DFT results

* Mo₃Ti in P4/mmm: PET-OMAD-S (machine-learned potential) atomic volume 15.2 A^3/atom
* SnLiCsCl₆ in P312: OFR2 atomic volume 30.8 A^3/atom
* chalcopyrite AlGaP₂: MS2 atomic volume 20.6 A^3/atom
* ordered chalcopyrite SnZnP₂: GGA-PBEsol atomic volume 22.3 A^3/atom
* Pd₂TiHf₃ in P4mm, -1.6% equibiaxial strain in (001): r²SCAN atomic volume 18.4 A^3/atom
* Zr2NiIn in P4/mmm: mBEEF atomic volume 18.8 A^3/atom
* PbBa₂F₆ in Immm, -0.8% equibiaxial strain in (010): SevenNet-l3i5+D3(BJ) (machine-learned potential) atomic volume 19.2 A^3/atom
* Mo₃As₂P in R32: PET-OMAD-S (machine-learned potential) atomic volume 15.2 A^3/atom
* In₇P₆As in R3m: GGA-PBEsol atomic volume 25.8 A^3/atom
* SiO₂ in Pna2₁: r²SCAN atomic volume 14.8 A^3/atom; vs lab value: SiO2 (P3221): volume 12.58 Å³/atom (298 K, diffraction)
* ZrSeHI in Cm: LDA atomic volume 19.6 A^3/atom
* TiIrCdAl in F-43m: PET-MAD-S 1.6 (machine-learned potential) atomic volume 15.8 A^3/atom